Calculated properties

In1 O2 Y1 (R-3m) | SevenNet-l3i5 (machine-learned potential) | mean atomic volume: 17.2 Å³ per atom
Sc2 Te3 (C2/c), external pressure of 2 GPa | BEEF-vdW | mean atomic volume: 29.3 Å³ per atom [measured: Sc2 Te3 (Fddd) at ambient pressure: volume = 29.41 Å³/atom (298 K, diffraction)]
Cd1 Cs1 F6 Sc1 (P312) | HSE06 | mean atomic volume: 20.9 Å³ per atom
SrCa3S4 (P4/mmm) | PBEsol | mean atomic volume: 23.5 Å³ per atom
Ba2TiS2Te2 (I4/mmm) | PET-OMat-S (machine-learned potential) | mean atomic volume: 30.0 Å³ per atom
C2 Si1 Ti1 (P-4m2), external pressure of 6 GPa | r2SCAN | mean atomic volume: 11.4 Å³ per atom
Hf1 La1 O6 Ta1 (P42nm) | MACE-MPA-0+D3(BJ) (machine-learned potential) | mean atomic volume: 13.8 Å³ per atom
Ge1 O2 (Pna21), under uniaxial strain of +1% in the [100] direction | HSE06 | mean atomic volume: 16.3 Å³ per atom [measured: unstrained Ge1 O2 (P42/mnm): volume = 9.20 Å³/atom (diffraction)]
InGaNSb (Pmn21) | HISS | mean atomic volume: 20.7 Å³ per atom
CuHg2InSe4 (I-4), +1% biaxial strain in the (001) plane | vdW-DF-C09 | mean atomic volume: 27.2 Å³ per atom
Ga1 Ni3 Zn3 (R-3m) | r2SCAN+rVV10 | mean atomic volume: 12.8 Å³ per atom
Ag2GaBS4 (I-4) | PBEsol | mean atomic volume: 18.3 Å³ per atom